## CrLiO2 (Cmcm)
DD-r²SCANH results
theoretical band gap: 5.11 eV

## TiSe2Br2 (C2/m), on the lattice of ZrSe2Br2
r²SCAN+rVV10 results
theoretical band gap: 0.92 eV

## Pt3SeS3Te2 (P3m1), +2.4% biaxial strain in the (0001) plane, other dimensions held
HSE06+D3(BJ) results
theoretical band gap: 0.00 eV

## SbBr3 (P-1), at 3 GPa
GW (G₀W₀@HSE06) results
theoretical band gap: 3.11 eV

## Ag3SO4F (P-43m), at 8 GPa
PBEsol+D3(BJ) results
theoretical band gap: 0.51 eV

## Au4GaAl3 (P4/mmm)
MS1 results
theoretical band gap: 0.00 eV

## LaBaSi2Ge2 (P-3m1)
r²SCAN+D3(BJ) results
theoretical band gap: 0.00 eV

## InAg2Au (Pmmm)
DFT-HSE06 results
theoretical band gap: 0.00 eV

## Al2In3N2As3 (R3m)
DFT-HSE06 results
theoretical band gap: 0.00 eV

## Al4PtSi (P4/mmm)
AM05 results
theoretical band gap: 0.00 eV

## antiferrodistortive TiSrO3, +2% uniaxial strain along [100]
PBEsol0 results
theoretical band gap: 3.95 eV
experiment: unstrained TiSrO3 (perovskite, I4/mcm): band gap 3.22 eV (single crystal, 8 K, photoluminescence)

## post-perovskite SnCaO3
DFT-HSE06 results
theoretical band gap: 4.27 eV
experiment: SnCaO3 (orthorhombic perovskite, Pnma): band gap 4.4 eV